DFT results

With rSCAN, we obtain for BeCd2ZnTe4 [R3m] (+3% biaxial strain in the (0001) plane) a calculated direct band gap of 1.405 eV. With DFT-r2SCAN, we obtain for Rb2H2Te [C2/c] a formation energy from the elements of -0.7 eV atom⁻¹. Calculations on chalcopyrite-type ZnSiP2 with HSE12s yield a calculated direct band gap of 1.988 eV. When it is measured, the smallest direct gap is 3.03 eV (80 K, thermoreflection). With PET-MAD-S 1.6 (machine-learned potential), we obtain for Mo2SiC [Imm2] a formation energy from the elements of 0.0 eV atom⁻¹. Calculations on ordered Cd0.8Zn0.2S0.2Te0.8 [R3m] (-1% biaxial strain in the (11-20) plane) with DFT-HSE06 yield a V/N of 32 Å³ per atom. With DFT-PBEsol, we obtain for chalcopyrite ZnSiSb2 a θD from elastic constants of 274.7 K. With DFT-r2SCAN, we obtain for SrZrN2 [R-3m] an a of 3.376 Å, a c-axis lattice parameter of 17.77 Å, a theoretical density of 5.875 g/cm³, a mean distance to the closest neighbouring atom of 2.370 Å and a mean Sr–neighbor distance (6 nearest neighbors) of 2.637 Å. When it is measured, a = 3.373, c = 17.676 Å (powder X-ray diffraction). Calculations on ordered Cs0.5Rb0.5CdBi [P4mm] (on the lattice of CsRbMg2Bi2) with DFT-r2SCAN yield an average DOS within approximately ±0.2 eV of the Fermi level of 0.082 states/eV per atom. Calculations on NaInSe2 [R-3m] with PET-MAD-S 1.6 (machine-learned potential) yield a V/N of 24 Å³ per atom. As measured, it has a volume of 23.79 Å³/atom (diffraction). Calculations on Sc4Zn3Si [R-3m] with DFT-HSE06 (remark: doubtful: it includes the strain energy of another functional's geometry) yield a formation energy from the elements of -0.5 eV atom⁻¹. Calculations on ordered Hg0.8Zn0.2Se0.4Te0.6 [R3m] (-3% biaxial strain in the (11-20) plane, other dimensions held) with DFT-r2SCAN yield a mean distance to the closest neighbouring atom of 2.656 Å, a minimum distance from Hg to its nearest neighbors of 2.607 Å and a largest Hg–ligand distance in the first coordination shell of 2.760 Å. With DFT-HSE06, we obtain for CaCuNiGa2 [I-4m2] an average DOS within approximately ±0.2 eV of the Fermi level of 0.379 states/eV per atom.